Calculated properties

## rhombohedral Ga₇P₄Sb₃ [R3m, no. 160]
BEEF-vdW results
cell volume per atom: 24.9 Å^3/atom

## ReB2-type RuB₂ [P6₃/mmc, no. 194], +2% uniaxial strain along [0001]
HSE06 results
theoretical band-gap energy: 0.00 eV
expt.: unstrained RuB2 (orthorhombic layered, puckered boron honeycomb, Pmmn): band gap 0 eV (metallic, no gap)

## orthorhombic Co₄Ag [Immm, no. 71]
EAM (force field) results
cell volume per atom: 12.5 Å^3/atom

## monoclinic Rb₂BaThS₄ [P2/m, no. 10]
TASK results
theoretical band-gap energy: 3.76 eV

## Bi4Se3 [R-3m], on the lattice of Sb4Se3
rVV10 results
electronic density of states near the Fermi level (within about 0.4 eV): 0.189 states/eV per atom

## orthorhombic InAl₃P₃Sb [Pmm2, no. 25], -3% biaxial strain in the (001) plane
LDA results
remark: without LO-TO splitting
highest phonon wavenumber at q = 0 (without LO–TO splitting): 448 1/cm

## trigonal IrPt₂Al₂ [P3̄m1, no. 164]
PET-OMAD-S (machine-learned potential) results
lowest q = 0 optical phonon frequency ν_opt (minus sign if imaginary): 120.2 1/cm

## LuSc3Ti2Co6 [Cm]
PBEsol results
theoretical band-gap energy: 0.00 eV

## hexagonal NaClF₂ [P6₃/mmc, no. 194]
r2SCAN results
cell volume per atom: 16.8 Å^3/atom

## tetragonal Al₆As₅Sb [P4̄m2, no. 115], at 3 GPa
TM results
cell volume per atom: 22.7 Å^3/atom

## tetragonal WFe₄ [I4/mmm, no. 139]
rVV10 results
net spin moment: 1.66 μB/atom

## MgIr3 [Imm2], -0.75% biaxial strain in the (001) plane
r2SCAN results
maximum distance from Mg to its first-shell neighbors: 2.819 Å
strain component in the direction normal to (001): 0.579 %

## tetragonal CaAg₂S₄ [I4₁/a, no. 88]
r2SCAN results
density ρ: 4.285 g/cm3
mean nearest-neighbour (NN) spacing: 2.454 Å
cell parameter a: 7.055 Å
cell parameter along the c axis: 11.96 Å
average S-site bond length (2 nearest neighbors): 2.386 Å

## monoclinic Ga₂InSbTe₆ [Cm, no. 8]
r2SCAN+D3(BJ) results
theoretical band-gap energy: 0.18 eV

## tetragonal HfZr₂PbO₈ [I4̄2m, no. 121]
r2SCAN results
remark: doubtful: the cell and its end members may not have kept one structure
alloy formation enthalpy from the I4̄2m parent compounds Zr₃PbO₈ and Hf₃PbO₈: -1.014 meV atom⁻¹

## PbHg4SeTe4 [R3m], on the lattice of CdHg4SeTe4
HSE06 results
theoretical band-gap energy: 0.29 eV

## tetragonal MgAl₈ [I4/mmm, no. 139]
PBEsol results
density ρ: 2.643 g/cm3
mean nearest-neighbour (NN) spacing: 2.834 Å
cell parameter a: 8.618 Å
cell parameter along the c axis: 4.063 Å
average Al-site bond length (12 nearest neighbors): 2.870 Å

## tetragonal Cu₄ZrS₄ [I4̄2m, no. 121], +1.6% biaxial strain in the (110) plane
LDA results
ΔE vs. the undeformed cell: 4.246 meV atom⁻¹
⟨σ∥⟩ (tension positive): 2.598 GPa

## CaYTeSe [Cm]
r2SCAN+SOC results
electronic density of states near the Fermi level (within about 0.4 eV): 0.398 states/eV per atom

## hexagonal RbNa₅H₆ [P6̄2m, no. 189]
RPA@r2SCAN results
E_f: -0.23 eV per atom

## Ba3Sr3As2PBr3 [Cm], +2.4% biaxial strain in the (010) plane
r2SCAN results
cell volume per atom: 36.8 Å^3/atom

## rhombohedral BiTlF₆ [R3̄, no. 148]
PET-MAD-S 1.6 (machine-learned potential) results
remark: doubtful: it relaxed to a cell whose proportions differ from the given one's by over 8%
cell volume per atom: 16.8 Å^3/atom

## monoclinic ZrTiBr₈ [P2, no. 3]
r2SCAN-L results
remark: doubtful: it includes the strain energy of another functional's geometry
E_f: -1.57 eV per atom

## tetragonal InGaBi₂ [I4̄2d, no. 122]
PET-OMat-S (machine-learned potential) results
bulk modulus B0: 32 GPa

## trigonal Sc₂InAl₃N₆ [P3̄m1, no. 164], +1.6% biaxial strain in the (0001) plane
AM05 results
theoretical band-gap energy: 1.12 eV

## Rb2NaScCl6 [Fm-3m]
PET-OMat-S+D3(BJ) (machine-learned potential) results
cell volume per atom: 27.7 Å^3/atom

## CaAuP [P63/mmc]
PET-OMAD-S (machine-learned potential) results
remark: without LO-TO splitting
highest phonon wavenumber at q = 0 (without LO–TO splitting): 262 1/cm

## rhombohedral Ga₂Al₅As₅P₂ [R3m, no. 160]
PBEsol results
second-order elastic constant C13: 38.61 GPa
second-order elastic constant C33: 149.8 GPa
second-order elastic constant C44: 37.11 GPa
Hill-averaged Poisson ratio: 0.262
estimated Vickers hardness (empirical correlation): 6.391 GPa
polycrystalline longitudinal sound velocity: 5.863 km s⁻¹

## triclinic Si₅Ge₃ [P1, no. 1]
TPSS results
remark: doubtful: it includes the strain energy of another functional's geometry
E_f: 0.16 eV per atom

## monoclinic WMo₂STe₃Se₂ [Cm, no. 8], -1.5% biaxial strain in the (001) plane
HSE06 results
theoretical minimum direct energy gap: 1.864 eV

## cubic AuZn₃ [Pm3̄m, no. 221]
AM05 results
cell volume per atom: 14.6 Å^3/atom
expt.: AuZn3 (Pm-3n): volume 15.43 Å³/atom (diffraction)

## orthorhombic GeSiO₄ [Cmmm, no. 65], at 16 GPa
MGGAC results
theoretical minimum direct energy gap: 5.335 eV